Simulation summary

We ran r2SCAN on AuInSn (P42/mmc) and found that its mean density of states in a window of roughly ±0.4 eV centred on EF is 0.316 states/eV per atom.

We ran r2SCAN on Si incorporated on the Al sublattice (site 2 of 3) in orthorhombic MnAl₆ (4.17% Si substitution) and found that its a-axis length is 7.461 angstrom, its lattice parameter b is 6.375 angstrom, its unit-cell edge length c is 8.730 angstrom, its mean dopant-site bond length (CN = 11) is 2.726 angstrom and its volume change per atom is -0.800 %.

When Cu substituting for Hg in Cd2Hg2SeTe3 (Pmm2) (1 in 8) is calculated with r2SCAN, the theoretical energy separation between the highest filled and lowest empty states is 0.000 eV.

When Ba₂SeTe (R3̄m, No. 166) is calculated with PBEsol+D3 (remark: doubtful: it includes the strain energy of another functional's geometry), the enthalpy of formation is -2.05 eV per atom.

We ran mBEEF on YMn₂B₂ (I4/mmm, No. 139) and found that its mean density of states in a window of roughly ±0.2 eV centred on EF is 0.511 states/eV per atom, its electron spin polarization in an energy window around EF is -0.38 % and its largest on-site spin moment is 2.084 μB.

When Rb substituting for Ba (12-fold site) in Ba3SrNb2O9 (P-3m1) (1 in 9) is calculated with r2SCAN, the net spin magnetisation per cell is 1 μB and the largest on-site spin moment is 0.144 μB.

When P incorporated on the N sublattice (site 1 of 4) in InAl₃N₄ (P2₁, No. 4) (on 1 of 16 sublattice sites) is calculated with PBEsol, the theoretical widest DOS gap near the Fermi level EF is 2.052 eV and the theoretical energy separation between the highest filled and lowest empty states is 2.052 eV.

When a neutral O monovacancy (4-fold site) in magnesium pyrovanadate (C2/m, No. 12) (33-site supercell) is calculated with r2SCAN, the theoretical energy separation between the highest filled and lowest empty states is 0.319 eV.

When Hf₂ZrTiGe₄O₁₆ (Pmm2, No. 25) is calculated with M08-HX, the theoretical VBM–CBM gap is 7.15 eV.

We ran PBEsol on CGSe (I4̄2m, No. 121) and found that its K0 is 28 GPa. Experimentally, CuGaSe2 (chalcopyrite, I-42d) has a bulk modulus of 71 GPa.

When Ti₂Ni₂GeSi(0 1 0) surface (Pmc2₁, No. 26) (14.0 Å thick film) is calculated with BEEF-vdW (remark: doubtful: it includes the strain energy of another functional's geometry), the surface formation energy is 2.25 J m-2.

When Ca₃Pd₄Sn₂ (C2/m, No. 12) is calculated with PBEsol (remark: without LO-TO splitting), the highest phonon wavenumber at q = 0 (without LO–TO splitting) is 217 1/cm.

We ran PET-OMat-S (machine-learned potential) on Hf incorporated on the Y sublattice in Y₂BiO₂ (I4/mmm, No. 139) (on 1 of 10 sublattice sites) and found that its substitution energy is 0.94 eV.

When AgInGa4Te8 (C2) is calculated with PBEsol, the enthalpy of formation is -0.26 eV per atom.

When a neutral Ga monovacancy (4-fold site) in Ba₃Ga₅ (P6₃/mmc, No. 194) (Ga-rich limit, 32-atom supercell) is calculated with r2SCAN+SOC (remark: doubtful: it includes the strain energy of another functional's geometry), the formation enthalpy is 1.61 eV.

We ran r2SCAN+SOC on S substituting for Sb in Ga5PAs3Sb (Cm) (1 in 5) (remark: doubtful: it includes the strain energy of another functional's geometry) and found that its substitution energy is -0.30 eV.

We ran HSE06 on Ba₄SiGe(112̄0) surface (R3̄m, No. 166) (5.5 Å thick film) and found that its theoretical Eg^dir is 0.493 eV.

We ran TM on Al incorporated on the Zn sublattice in Zr₃Pt₂PdZn₃ (P31m, No. 157) (on 1 of 9 sublattice sites) and found that its mean density of states in a window of roughly ±0.4 eV centred on EF is 0.630 states/eV per atom.

We ran HSE06 on Ge incorporated on the Sb sublattice in Zn₂Si₂As₃Sb (C2, No. 5) (on 1 of 4 sublattice sites) and found that its theoretical widest DOS gap near the Fermi level EF is 1.250 eV and its theoretical energy separation between the highest filled and lowest empty states is 0.000 eV.

When Zr2TiAl3 (P63/mmc) is calculated with LDA (VWN), the mean density of states in a window of roughly ±0.4 eV centred on EF is 0.971 states/eV per atom.

When Mn₃InGaAl (Pm, No. 6) is calculated with r2SCAN, the theoretical VBM–CBM gap is 0.00 eV.

We ran r2SCAN+rVV10 on Fe₂Co(101̄0) surface (P3̄m1, No. 164) (10.3 Å thick film) and found that its theoretical VBM–CBM gap is 0.00 eV.

When the (110) surface of Ti2MnIn (P4/mmm) (4.3 Å film) is calculated with HISS, the mean density of states in a window of roughly ±0.2 eV centred on EF is 0.397 states/eV per atom.

When Mg substituting for Ni in B20 NiSi (P213) (1 in 16) is calculated with r2SCAN, the a-axis length is 4.511 angstrom, the mean dopant-site bond length (CN = 7) is 2.560 angstrom and the volume change per atom is 3.098 %.

When Co₂Ni₂InSb (P6̄m2, No. 187) is calculated with r2SCAN (remark: not the ground state; doubtful), the arithmetic mean of the Voigt and Reuss shear moduli is 47.94 GPa, the aggregate Young's modulus Y (VRH) is 129.5 GPa, the elastic stiffness constant C11 is 234.0 GPa, the elastic stiffness constant C12 is 149.4 GPa, the elastic stiffness constant C13 is 58.71 GPa and the elastic stiffness constant C33 is 297.4 GPa.

We ran HSE06 on Cd₂SSe(1 1 0) surface (I4̄2d, No. 122) (4.2 Å thick film) and found that its IP is 6.43 eV.

We ran r2SCAN on body-centered tetragonal elemental gallium and found that its cell volume per atom is 17.9 Å3/atom. When Ga (Cmcm) is measured, the volume is 18.63 Å³/atom (220 K, diffraction).

When a neutral B interstitial in Rh₈Pd (I4/mmm, No. 139) (27-site supercell) is calculated with r2SCAN, the mean density of states in a window of roughly ±0.4 eV centred on EF is 1.394 states/eV per atom.

When TiNbC(112̄0) surface (R3m, No. 160) (7.7 Å thick film) is calculated with r2SCAN, the theoretical VBM–CBM gap is 0.00 eV.

When CaBi₂O₄ (Fdd2, No. 43) is calculated with HSE06, the theoretical VBM–CBM gap is 2.10 eV.

We ran r2SCAN+rVV10 on LaScCu₄ (P6/mmm, No. 191) and found that its enthalpy of formation is -0.20 eV per atom.

We ran r2SCAN on B1 sodium hydride(0 0 1) surface (11.9 Å thick film) and found that its conduction band minimum below the vacuum level is 0.56 eV.